Simulation summary

At the SG4 level, tetragonal ordered Mg$_{0.75}$Cd$_{0.25}$Se (space group P-4m2) shows a V/N of 26.6 Å^3/atom. According to r2SCAN, monoclinic CsNaZnO$_{2}$ (cesium sodium zinc oxide) (space group C2/c) has a V/N of 16.5 Å^3/atom. At the PBEsol level, sellaite (magnesium difluoride) shows a V/N of 10.9 Å^3/atom. In the lab, it shows a volume of 10.87 Å³/atom (diffraction). According to N12, tetragonal Zr-Au compound ZrAu (space group P4/nmm) has a V/N of 19.5 Å^3/atom. At the PET-MAD-S 1.6 (machine-learned potential) level, AgBiSF2 (space group Cmcm) shows a V/N of 19.5 Å^3/atom. At the PET-OMat-S (machine-learned potential) level, TaNiGa (space group F-43m) (+1% biaxial strain in the (001) plane) shows a V/N of 16.0 Å^3/atom. At the PET-MAD-S 1.6 (machine-learned potential) level, hexagonal BaMgOPo (space group P6$_{3}$mc) shows a V/N of 28.1 Å^3/atom. At the PBEsol level, orthorhombic La$_{3}$NAs$_{2}$ (space group Immm) shows a V/N of 24.8 Å^3/atom.